First-principles data

Q: What does WC give for copper dialuminide (CuAl2) (#65)?
A: The density of states within about 0.2 eV of the Fermi energy is 0.352 states/eV per atom.

Q: What does r2SCAN+SOC give for InGaAl4P2Bi4 (Cm)?
A: The volume per atom is 28.7 Å3/atom.

Q: What does EAM (force field) give for Ni3Cu (#166)?
A: The volume per atom is 11.1 Å3/atom.

Q: What does r²SCAN give for NbCrCo (#74) (at 3 GPa)?
A: The wavenumber of the lowest-lying optical phonon at the Brillouin zone centre (negative if imaginary) is 118.8 1/cm.

Q: What does PET-MAD-S 1.6+D3(BJ) (machine-learned potential) give for GaAlTe3 (#9)?
A: The θD from elastic constants is 204.2 K.

Task: estimate the r2SCAN+D3(BJ) result for Ti6Al3C2N (#8).
Answer: formation energy from the elements -0.98 eV atom⁻¹

Q: What does HSE06 give for LiNbO3-type zinc metagermanate (+1.8% shear strain between [1-100] and [11-20])?
A: The theoretical smallest valence-to-conduction band gap at the same k-point is 3.659 eV.

Q: What does HSE06 give for Cu2Al2SeSTe2 (#5) (+3% uniaxial strain along [010], other dimensions held)?
A: The theoretical smallest valence-to-conduction band gap at the same k-point is 1.771 eV.

Task: estimate the HSE06 result for Nb2MoRu9 (#164).
Answer: density of states within about 0.4 eV of the Fermi energy 0.826 states/eV per atom

Task: estimate the SG4 result for ordered ScTe0.5Se0.5 (#187) (+3% uniaxial strain along [0001]).
Answer: density of states within about 0.2 eV of the Fermi energy 0.830 states/eV per atom, avg. Fermi velocity vF 3.033 10⁵ m/s, strain energy 4.670 meV atom⁻¹ and uniaxial tensile stress (negative in compression) 1.908 GPa

Q: What does r2SCAN+D3(BJ) give for IrClBr3 (#9)?
A: The volume per atom is 26.3 Å3/atom.

Q: What does PBEsol give for Ta2O5 (Cmmm)?
A: The volume per atom is 13.8 Å3/atom.
Measurements on Ta2O5 (Pmmm) find a volume of 12.73 Å³/atom (diffraction).

Task: estimate the LDA result for Mn2FeSn (#216).
Answer: density of states within about 0.2 eV of the Fermi energy 0.993 states/eV per atom, avg. Fermi velocity vF 2.334 10⁵ m/s, electron spin polarization in an energy window around EF -22.49 % and largest local magnetic moment (spin contribution) 3.026 μB

Task: estimate the r²SCAN result for YSc2AlN4 (#160).
Answer: electron effective mass 0.29 m_0

Q: What does HISS+SOC give for K2Ca2SbBi (#99)?
A: The wavenumber of the lowest-lying optical phonon at the Brillouin zone centre (negative if imaginary) is 46.73 1/cm.

Task: estimate the PET-OMat-S (machine-learned potential) result for AgCd2InSe4 (#8) (remark: without LO-TO splitting).
Answer: ω_max(Γ) 201 1/cm

Task: estimate the PBEsol result for Ti4C5 (#87).
Answer: wavenumber of the lowest-lying optical phonon at the Brillouin zone centre (negative if imaginary) 275.9 1/cm

Q: What does HSE06 give for hexagonal yttrium disilicide (+0.8% uniaxial strain along [0001])?
A: The density of states within about 0.2 eV of the Fermi energy is 0.587 states/eV per atom, the avg. Fermi velocity vF is 6.703 10⁵ m/s, the strain energy is 0.582 meV atom⁻¹ and the uniaxial tensile stress (negative in compression) is 0.737 GPa.

Task: estimate the r2SCAN+D4 result for PoAlGaTe4 (I-4) (remark: without LO-TO splitting).
Answer: ω_max(Γ) 328 1/cm

Task: estimate the r²SCAN result for InAuSb2 (Cmmm).
Answer: density of states within about 0.2 eV of the Fermi energy 0.510 states/eV per atom and avg. Fermi velocity vF 7.170 10⁵ m/s

Q: What does r²SCAN give for η-Ti3N2 (R-3m) (at 15 GPa)?
A: The wavenumber of the lowest-lying optical phonon at the Brillouin zone centre (negative if imaginary) is 165.2 1/cm.

Task: estimate the PET-OMat-S (machine-learned potential) result for Ti3Si4 (#139).
Answer: formation energy from the elements -0.39 eV atom⁻¹

Task: estimate the PET-MAD-S 1.6 (machine-learned potential) result for Mg4Rh4PbSi3 (#107).
Answer: volume per atom 17.4 Å3/atom

Q: What does PBEsol+D3 give for wurtzite aluminium antimonide (+1.5% biaxial strain in the (0001) plane)?
A: The volume per atom is 29.4 Å3/atom.
Experimentally, unstrained AlSb (F-43m) has a volume of 28.86 Å³/atom (diffraction).

Task: estimate the PBEsol result for Ti5Ru (#65).
Answer: formation energy from the elements -0.25 eV atom⁻¹

Q: What does HISS give for YIn4As5 (#119)?
A: The theoretical smallest valence-to-conduction band gap at the same k-point is 1.178 eV.

Task: estimate the HISS+SOC result for ilmenite-type calcium metaplumbate.
Answer: theoretical bandgap 3.84 eV

Task: estimate the r²SCAN result for MgSiPSb (I212121).
Answer: directionally averaged hole effective mass (harmonic mean) 0.280 m_0

Task: estimate the r2SCAN50 result for Cs4Au2SbP (#38).
Answer: theoretical bandgap 3.49 eV

Task: estimate the optB86b-vdW result for MgK2ZnF6 (#225) (remark: doubtful).
Answer: directionally averaged hole effective mass (harmonic mean) 4.679 m_0

Q: What does r²SCAN give for Sc4SnSiO4 (#65)?
A: The volume per atom is 16.4 Å3/atom.

Q: What does r²SCAN give for Hf3TaC (#221)?
A: The wavenumber of the lowest-lying optical phonon at the Brillouin zone centre (negative if imaginary) is 99.67 1/cm.